crystal, space group, case, theory, theoretical E_g [eV], experiment
cubic Cl6 Cs2 Hf1, "Fm-3m, No. 225", -, HISS, 6.33, "optical gap 5.6 eV (powder, photoluminescence excitation maximum of the intrinsic 375 nm emission)"
tetragonal As1 Si1 Te2 Zr2, "P-4m2, No. 115", at the lattice parameters of Zr2GeAsTe2, vdW-DF-cx, 0.00, -
tetragonal Mg2 Ni3 W1, "P4/mmm, No. 123", -, DFT-PBEsol, 0.00, -
bcc Mo, -, "+3% [001] uniaxial strain, lateral dimensions fixed", DFT (r2SCAN), 0.00, "unstrained Mo (Im-3m): band gap 0 eV (a metal, no gap)"
trigonal Hf1 Nb1 Te6 Zr1, "P3m1, No. 156", "(0001) biaxial strain, ε = -0.8%", hybrid DFT (HSE06), 0.00, -
cubic ordered Cd0.25Zn0.75Se, "P-43m, No. 215", at the lattice parameters of MgZn3Se4, DD-r2SCANH, 2.42, "Cd0.25Zn0.75Se (alloy, F-43m): band gap 2.46 eV (film, 15 K, photoluminescence)"
Ca4AuCu, I422, -, DFT (r2SCAN), 0.00, -
monoclinic As1 Ba4 I5, "C2/m, No. 12", -, DFT (r2SCAN), 1.95, -